Task: estimate the LDA result for neutral V$_\text{N}$ in Nb$_{3}$CN$_{2}$ (P$\bar{6}$m2) (24-atom supercell).
Answer: average DOS within approximately ±0.4 eV of the Fermi level 0.384 states/eV per atom

Task: estimate the GGA-PBEsol result for Cd3ZnSeSTe2 (Cm).
Answer: polycrystalline longitudinal sound velocity 3.610 km s⁻¹, transverse acoustic velocity v$_{T}$ in polycrystalline form 1.741 km s⁻¹ and Debye temperature from elastic constants 190.8 K

Q: What does GGA-PBE give for Si substituting for Ga in GaBAs2 (P-4m2) (25% Si)?
A: The lattice constant a is 3.704 Å, the unit-cell parameter c is 5.387 Å, the average distance from the dopant site to its 4 nearest neighbors is 2.409 Å and the per-atom volume change ΔV/V$_{0}$ is -0.649 %.

Task: estimate the WC result for a 2D sheet of 2H-TaS$_{2}$ (layer number N = 1).
Answer: work function Φ 5.96 eV
Measurements on TaS2 (P63/mmc) find a work function of 5.6 eV.

Task: estimate the GGA-PBE result for a neutral Sn vacancy in PbSnSTe (R3m) (28-atom cell, from the pure elements) (remark: doubtful: it includes the strain energy of another functional's geometry).
Answer: formation energy E$_{f}$ 0.55 eV

Q: What does GGA-PBEsol give for C$_{4}$Si (10$\bar{1}$1) (R$\bar{3}$m) (film thickness 7.1 Å)?
A: The E$_{surf}$ is 1.78 J/m^2.

Task: estimate the GGA-PBE result for neutral V$_\text{O}$ (site 1 of 5) in Mn$_{2}$SnMoO$_{7}$ (Cm) (33 atoms per supercell, pure elements as reference) (remark: doubtful: it includes the strain energy of another functional's geometry).
Answer: formation energy E$_{f}$ 2.23 eV

Q: What does PW91 give for P$_\text{Si}$ in ordered Ge$_{0.875}$Si$_{0.125}$ (P3m1) (site fraction 1/4)?
A: The calculated energy gap between occupied and unoccupied states is 0.000 eV.

Q: What does GGA-PBEsol give for ScNbGa$_{2}$Sb$_{2}$ (0 1 0) (Amm2) (film thickness 5.9 Å)?
A: The work function Φ is 4.15 eV.

Q: What does GGA-PBEsol give for ordered Zr$_{0.5}$Ti$_{0.5}$N (R$\bar{3}$m) (remark: doubtful: it includes the strain energy of another functional's geometry)?
A: The formation enthalpy is -2.13 eV atom⁻¹.

Q: What does r²SCAN give for neutral Pb$_\text{Te}$ in rock-salt PbTe (Fm$\bar{3}$m) (32-atom supercell)?
A: The mean outward NN displacement Δr around the defect is 0.019 Å and the largest displacement of a host atom is 0.019 Å.

Q: What does TPSS give for neutral Si$_\text{Pt}$ in ZrPtSi (Pnma) (24 atoms per supercell, pure elements as reference) (remark: doubtful: it includes the strain energy of another functional's geometry)?
A: The formation energy E$_{f}$ is 2.10 eV.

Task: estimate the RPBE result for the (110) surface of SrHg (Pm-3m) (11.4 Å film).
Answer: E$_{surf}$ 0.70 J/m^2

Task: estimate the GGA-PBEsol result for neutral V$_\text{Ga}$ (site 1 of 2) in monoclinic Ga$_{2}$Se$_{3}$ (30-atom supercell) (remark: doubtful: the moment doesn't fit the electron count, so bands are partly filled on this k-mesh).
Answer: net μ$_{spin}$ per cell 0.790 Bohr magnetons and largest local spin magnetic moment μ$_{spin}$ 0.090 Bohr magnetons

Q: What does GGA-PBEsol give for bcc Fe (0 0 1) (Im$\bar{3}$m) (film thickness 8.5 Å)?
A: The E$_{surf}$ is 3.13 J/m^2.
When Fe (Im-3m) is measured, the mean surface energy is 2.17 J/m².

Q: What does GGA-PBE give for ZrNiSi$_{2}$ (1 0 0) (Pmn2$_{1}$) (film thickness 9.6 Å)?
A: The average DOS within approximately ±0.2 eV of the Fermi level is 0.416 states/eV per atom.

Q: What does r²SCAN give for neutral V$_\text{Nb}$ in Ta$_{2}$NbC$_{3}$ (P$\bar{3}$m1) (24 atoms per supercell, pure elements as reference)?
A: The formation energy E$_{f}$ is 4.17 eV.

Task: estimate the GGA-PBE result for ordered SnSe$_{0.5}$Te$_{0.5}$ (11$\bar{2}$0) (R$\bar{3}$m) (film thickness 8.6 Å).
Answer: conduction band minimum below the vacuum level 3.91 eV

Task: estimate the GGA-PBE result for Fe$_{2}$Co (1 0 0) (Fmmm) (film thickness 4.3 Å).
Answer: mean nearest-neighbour (NN) spacing 2.397 Å, slab thickness between the outermost nuclei 2.757 Å and shortest interatomic distance d$_{min}$ 2.389 Å

Q: What does LDA give for GeSi5N8 (Pm)?
A: The lattice constant a is 7.647 Å, the unit-cell parameter b is 2.928 Å and the unit-cell parameter c is 7.675 Å.

Q: What does B3LYP give for P$_\text{O}$ in β-H$_{2}$CdO$_{2}$ (-1.6% biaxial strain in the (0001) plane (indexed on the ordered cell), 1 in 12)?
A: The calculated energy gap between occupied and unoccupied states is 1.226 eV, the net μ$_{spin}$ per cell is 1 Bohr magnetons and the largest local spin magnetic moment μ$_{spin}$ is 0.338 Bohr magnetons.

Task: estimate the LDA result for vacancy-ordered double perovskite Rb$_{2}$TeCl$_{6}$ (1 1 1) (film thickness 12.2 Å) (remark: doubtful: it includes the strain energy of another functional's geometry).
Answer: E$_{surf}$ 0.14 J/m^2

Task: estimate the WC result for Hf$_{4}$CN$_{3}$ (Cmmm).
Answer: average DOS within approximately ±0.4 eV of the Fermi level 0.255 states/eV per atom

Task: estimate the GGA-PBE result for W$_\text{Ti}$ in TiTaAl$_{6}$ (P4/mmm) (+1% (001) epitaxial strain, dopant fraction 1/4).
Answer: lattice constant a 3.887 Å, unit-cell parameter c 8.521 Å, average distance from the dopant site to its 12 nearest neighbors 2.826 Å and per-atom volume change ΔV/V$_{0}$ -0.685 %